Simulation summary

[rev-vdW-DF2] hexagonal BN, -0.75% uniaxial strain along [0001]: lattice parameter a = 2.510 Å, unit-cell edge length c = 6.498 Å, theoretical density = 2.325 g/cm3, average nearest-neighbor distance = 1.449 Å, shortest N–neighbor distance in the first coordination shell = 1.449 Å, longest N bond length in the first coordination shell = 1.449 Å; vs experiment: unstrained BN (hexagonal, P63/mmc): density 2.25 g/cm³ (theoretical); unstrained BN (hexagonal, graphite-like (B12), P63/mmc): a = 2.51, c = 6.69 Å
[GGA-PBE] Ga₇CCl₁₂ in R3̄, at 8 GPa: lattice parameter a = 12.26 Å, unit-cell edge length c = 8.618 Å, theoretical density = 4.111 g/cm3, average nearest-neighbor distance = 2.353 Å, shortest C–neighbor distance in the first coordination shell = 2.231 Å, longest C bond length in the first coordination shell = 2.231 Å
[PBE+U] Gd3Pt2Ga5Ge4 in Immm: lattice parameter a = 4.228 Å, b-axis length = 10.43 Å, unit-cell edge length c = 12.36 Å
[GGA-PBEsol] Ti₂BaO₅ in C2, -1.2% biaxial strain in the (100) plane: lattice parameter a = 17.00 Å, b-axis length = 3.863 Å, unit-cell edge length c = 9.309 Å, theoretical density = 5.239 g/cm3, average nearest-neighbor distance = 1.945 Å, shortest Ti–neighbor distance in the first coordination shell = 1.724 Å; vs experiment: Ti2BaO5 (C2): a = 16.909, b = 3.937, c = 9.419 Å (single crystal, on the paper's own axes); unstrained Ti2BaO5 (monoclinic, C2): density 5.2 g/cm³ (single crystal)
[r²SCAN] Ca2TiSiO6 in Fm-3m: lattice parameter a = 7.413 Å, theoretical density = 4.111 g/cm3, average nearest-neighbor distance = 1.960 Å, shortest O–neighbor distance in the first coordination shell = 1.775 Å, longest O bond length in the first coordination shell = 1.931 Å; vs experiment: a = 7.41 Å (298 K, synchrotron powder X-ray diffraction)
[GGA-PBEsol] PdCoSi₂ in P2₁, -3% biaxial strain in the (001) plane: lattice parameter a = 4.452 Å, b-axis length = 4.474 Å, unit-cell edge length c = 4.829 Å, theoretical density = 7.651 g/cm3, average nearest-neighbor distance = 2.350 Å, shortest Pd–neighbor distance in the first coordination shell = 2.405 Å
[GGA-PBE] In2GaAlSb4 in P3m1, -1.2% biaxial strain in the (11-20) plane: lattice parameter a = 4.500 Å, unit-cell edge length c = 14.78 Å, theoretical density = 5.159 g/cm3, average nearest-neighbor distance = 2.738 Å, shortest Al–neighbor distance in the first coordination shell = 2.686 Å, longest Al bond length in the first coordination shell = 2.742 Å
[GGA-PBE] ZrTi3Si2Ge2 in Pmm2, at 12 GPa: lattice parameter a = 3.681 Å, b-axis length = 7.557 Å, unit-cell edge length c = 4.287 Å, theoretical density = 6.075 g/cm3, average nearest-neighbor distance = 2.615 Å, shortest Zr–neighbor distance in the first coordination shell = 2.693 Å
[DFT-LDA] ordered Ga₀.₅Al₀.₅Sb in Cm, +0.8% uniaxial strain along [001]: lattice parameter a = 15.95 Å, b-axis length = 4.294 Å, unit-cell edge length c = 10.34 Å, theoretical density = 4.978 g/cm3, average nearest-neighbor distance = 2.633 Å, shortest Ga–neighbor distance in the first coordination shell = 2.619 Å
[GGA-PBEsol] Ti₂CSi in Pmm2, +0.8% biaxial strain in the (001) plane: lattice parameter a = 2.820 Å, b-axis length = 2.980 Å, unit-cell edge length c = 6.397 Å, theoretical density = 4.197 g/cm3, average nearest-neighbor distance = 2.267 Å, shortest Ti–neighbor distance in the first coordination shell = 2.107 Å
[PBE+D3(BJ)] Sn5O6 in P21/c, +2% uniaxial strain along [001]: lattice parameter a = 13.41 Å, b-axis length = 4.820 Å, unit-cell edge length c = 5.980 Å, theoretical density = 5.933 g/cm3, average nearest-neighbor distance = 2.098 Å, shortest Sn–neighbor distance in the first coordination shell = 2.094 Å
[GGA-PBE] 2H-ZnS, -2.4% biaxial strain in the (11-20) plane: lattice parameter a = 3.798 Å, unit-cell edge length c = 6.156 Å, theoretical density = 4.117 g/cm3, average nearest-neighbor distance = 2.331 Å, shortest S–neighbor distance in the first coordination shell = 2.331 Å, longest S bond length in the first coordination shell = 2.346 Å; vs experiment: unstrained ZnS (wurtzite 2H, P63mc): density 4.09 g/cm³ (X-ray density); unstrained ZnS (wurtzite, P63mc): a = 3.85, c = 6.29 Å
[GGA-PBE] AlIn₅Sb₆ in Immm: lattice parameter a = 5.058 Å, b-axis length = 8.230 Å, unit-cell edge length c = 15.88 Å, theoretical density = 6.689 g/cm3, average nearest-neighbor distance = 3.076 Å
[GGA-PBEsol] Hf2TiVN4 in Cmmm: lattice parameter a = 6.152 Å, b-axis length = 8.695 Å, unit-cell edge length c = 3.085 Å, theoretical density = 10.30 g/cm3, average nearest-neighbor distance = 2.171 Å, shortest Hf–neighbor distance in the first coordination shell = 2.174 Å
[GGA-PBEsol] MoW₂O₉ in P3̄m1, -0.75% biaxial strain in the (0001) plane: lattice parameter a = 5.329 Å, unit-cell edge length c = 6.629 Å, theoretical density = 6.189 g/cm3, average nearest-neighbor distance = 1.892 Å, shortest Mo–neighbor distance in the first coordination shell = 1.888 Å, longest Mo bond length in the first coordination shell = 1.888 Å
[GGA-PBE] ordered Cd₀.₅Zn₀.₅O in Cm: lattice parameter a = 11.37 Å, b-axis length = 3.410 Å, unit-cell edge length c = 6.015 Å, theoretical density = 6.060 g/cm3, average nearest-neighbor distance = 2.051 Å, conventional unit-cell parameter β = 99.72 deg
[GGA-PBE] Pb2ZrTiO6 in Amm2, -2% uniaxial strain along [010]: lattice parameter a = 3.996 Å, b-axis length = 7.868 Å, unit-cell edge length c = 9.302 Å, theoretical density = 7.375 g/cm3, average nearest-neighbor distance = 2.032 Å, shortest Pb–neighbor distance in the first coordination shell = 2.455 Å
[GGA-PBE] ordered Hf₀.₆Zr₀.₄N in R3̄m, +3% uniaxial strain along [010]: lattice parameter a = 3.233 Å, unit-cell edge length c = 39.14 Å, theoretical density = 10.89 g/cm3, average nearest-neighbor distance = 2.258 Å, shortest Hf–neighbor distance in the first coordination shell = 2.241 Å, longest Hf bond length in the first coordination shell = 2.298 Å
[PBE+U] Fe₃Rb₂CsF₉ in P6₃/mmc: lattice parameter a = 6.201 Å, unit-cell edge length c = 14.66 Å
[GGA-PBE] NbInBa₂O₆ in P4/mmm, -0.5% biaxial strain in the (001) plane: lattice parameter a = 4.149 Å, unit-cell edge length c = 8.556 Å, theoretical density = 6.521 g/cm3, average nearest-neighbor distance = 2.195 Å, shortest In–neighbor distance in the first coordination shell = 2.074 Å, longest In bond length in the first coordination shell = 2.334 Å
[rev-vdW-DF2] Sn₂ZnGeO₄ in Cm, at 2 GPa: lattice parameter a = 4.918 Å, b-axis length = 4.482 Å, unit-cell edge length c = 10.79 Å, theoretical density = 6.246 g/cm3, average nearest-neighbor distance = 2.021 Å
[GGA-PBE] ordered SrHf₀.₅Ti₀.₅O₃ in Amm2, -2% uniaxial strain along [010]: lattice parameter a = 8.037 Å, b-axis length = 5.650 Å, unit-cell edge length c = 5.852 Å, theoretical density = 6.219 g/cm3, average nearest-neighbor distance = 2.088 Å, shortest O–neighbor distance in the first coordination shell = 1.857 Å
[GGA-PBEsol] InTlN₂ in Cm: lattice parameter a = 13.20 Å, b-axis length = 3.594 Å, unit-cell edge length c = 6.229 Å, theoretical density = 8.843 g/cm3, average nearest-neighbor distance = 2.173 Å, conventional unit-cell parameter β = 118.0 deg
[GGA-PBEsol] Ni₃La in R3̄m, -2% uniaxial strain along [1-100]: lattice parameter a = 4.905 Å, unit-cell edge length c = 24.75 Å, theoretical density = 8.993 g/cm3, average nearest-neighbor distance = 2.544 Å, shortest Ni–neighbor distance in the first coordination shell = 2.426 Å, longest Ni bond length in the first coordination shell = 2.567 Å; vs experiment: unstrained Ni3La (R-3m): a = 5.084, c = 25.106 Å
[GGA-PBE] ordered K₀.₈Na₀.₂Cl in I4/m, at 2 GPa: lattice parameter a = 9.551 Å, unit-cell edge length c = 6.083 Å, theoretical density = 2.134 g/cm3, average nearest-neighbor distance = 2.924 Å, shortest Na–neighbor distance in the first coordination shell = 2.846 Å, longest Na bond length in the first coordination shell = 3.042 Å
[r²SCAN] PtCuAl in P3m1, at 9 GPa: lattice parameter a = 2.767 Å, unit-cell edge length c = 6.026 Å, theoretical density = 11.87 g/cm3, average nearest-neighbor distance = 2.509 Å, mean Pt-site bond distance (CN = 12) = 2.687 Å
[GGA-PBEsol] CoPt2Ni in Pmmm, -1.5% biaxial strain in the (001) plane: lattice parameter a = 2.627 Å, b-axis length = 3.562 Å, unit-cell edge length c = 5.401 Å, theoretical density = 16.68 g/cm3, average nearest-neighbor distance = 2.591 Å, shortest Ni–neighbor distance in the first coordination shell = 2.594 Å
[DFT-LDA] FeTi₂Hf in P4/mmm: lattice parameter a = 2.956 Å, unit-cell edge length c = 6.864 Å, theoretical density = 9.140 g/cm3, average nearest-neighbor distance = 2.618 Å
[GGA-PBEsol] ReWO₆ in P4/mmm, at 3 GPa: lattice parameter a = 5.325 Å, unit-cell edge length c = 3.764 Å, theoretical density = 7.252 g/cm3, average nearest-neighbor distance = 1.869 Å
[GGA-PBE] ordered CdS₀.₂₅Se₀.₅Te₀.₂₅ in Pm, -1.5% uniaxial strain along [010]: lattice parameter a = 7.226 Å, b-axis length = 4.348 Å, unit-cell edge length c = 7.691 Å, theoretical density = 5.272 g/cm3, average nearest-neighbor distance = 2.647 Å, shortest Te–neighbor distance in the first coordination shell = 2.798 Å
[PBE+D3(BJ)] TiMoS2Se2 in P-6m2: lattice parameter a = 3.292 Å, unit-cell edge length c = 12.04 Å, theoretical density = 5.375 g/cm3, average nearest-neighbor distance = 2.476 Å
[GGA-PBE] AuKO₂ in Cmcm, -1% uniaxial strain along [001]: lattice parameter a = 4.526 Å, b-axis length = 12.06 Å, unit-cell edge length c = 6.011 Å, theoretical density = 5.427 g/cm3, average nearest-neighbor distance = 2.195 Å, shortest K–neighbor distance in the first coordination shell = 2.713 Å; vs experiment: unstrained AuKO2 (Pmmm): density 7.06 g/cm³ (X-ray powder diffraction)